{"formula": "hexagonal B4N3P", "sg": "P-6m2", "xc": "PBEsol+D3(BJ)", "hole conductivity effective mass (directional harmonic mean) [mₑ]": 0.094}
{"formula": "PbCaRu2O6", "sg": "I-42m", "xc": "MACE-MPA-0 (machine-learned potential)", "mean atomic volume [Å³/atom]": 12.3}
{"formula": "monoclinic NaSb", "sg": "P21/c", "case": "-0.8% biaxial strain in the (100) plane", "xc": "GGA-PBEsol", "electron effective mass [mₑ]": 0.24}
{"formula": "HfGe2SiO8", "sg": "Cmmm", "case": "+3.6% uniaxial strain along [010], other dimensions held", "xc": "MACE-MPA-0+D3(BJ) (machine-learned potential)", "E_strained − E_unstrained [meV/atom]": 17.96, "applied uniaxial stress (σ > 0 for tension) [GPa]": 15.27}
{"formula": "Mn3Ni2Si", "sg": "Fd-3m", "xc": "GGA-PBE", "net spin moment [Bohr magnetons per atom]": 1.85}
{"formula": "cubic TaAlBa2O6", "sg": "Fm-3m", "xc": "HSEsol", "theoretical lowest direct band-gap energy E_dir [eV]": 5.043}
{"formula": "trigonal ordered In0.25Al0.75N", "sg": "P3m1", "xc": "PBE0@PBE", "theoretical lowest direct band-gap energy E_dir [eV]": 3.261}
{"formula": "monoclinic ordered Zr0.5Ti0.5Si", "sg": "P21/m", "case": "+3% biaxial strain in the (100) plane", "xc": "WC", "D(E) averaged from about 0.2 eV below to about 0.2 eV above EF [states/eV per atom]": 0.297}
{"formula": "tetragonal BaNi2GePb", "sg": "I4mm", "xc": "GGA-PBE", "D(E) averaged from about 0.2 eV below to about 0.2 eV above EF [states/eV per atom]": 0.683}
{"formula": "rhombohedral PbSnSe2", "sg": "R-3m", "case": "-2.4% biaxial strain in the (10-10) plane", "xc": "GGA-PBEsol", "cell length a [Å]": 4.308, "c lattice constant [Å]": 20.39, "density ρ [g/cc]": 7.536, "average nearest-neighbor distance [Å]": 2.964, "minimum first-shell distance around Sn [Å]": 2.947, "maximum first-shell Sn–neighbour separation r_max [Å]": 2.977}
{"formula": "tetragonal Ge2CO2", "sg": "I-4m2", "case": "-3% biaxial strain in the (001) plane", "xc": "DFT-LDA", "theoretical lowest direct band-gap energy E_dir [eV]": 1.473}
{"formula": "WSSe", "case": "sheet, -0.5% biaxial strain in its plane", "xc": "GGA-PBE", "E_strained − E_unstrained [meV/atom]": 0.835, "mean in-plane stress (σxx + σyy)/2 (negative in compression) [N/m]": -0.802}
{"formula": "hexagonal TiIn2MnO6", "sg": "P-6m2", "case": "on the lattice of CoIn2TiO6", "xc": "DFT-LDA", "average nearest-neighbor distance [Å]": 1.958, "mean Mn-site bond distance (CN = 5) [Å]": 1.903}
{"formula": "SnP2S6", "case": "sheet, +4% biaxial strain in its plane", "xc": "HSE", "theoretical lowest direct band-gap energy E_dir [eV]": 2.419}
{"formula": "Sr2ZrTiO6", "sg": "P4mm", "xc": "GGA-PBEsol", "lowest Γ-point phonon frequency excluding acoustic modes (imaginary reported as negative) [cm^-1]": -113.8, "⟨ε∞⟩": 5.169, "directionally averaged long-wavelength refractive index": 2.273, "optical birefringence (extraordinary minus ordinary)": -0.066}
{"formula": "monoclinic MnBr2", "sg": "C2/m", "case": "+3% shear strain between [010] and [001]", "experiment": "MnBr2 (P-3m1): band gap = 4.4 eV (film, 1 layer, 1.7 K, scanning tunnelling spectroscopy)", "xc": "LDA (VWN)", "theoretical bandgap energy [eV]": 1.34}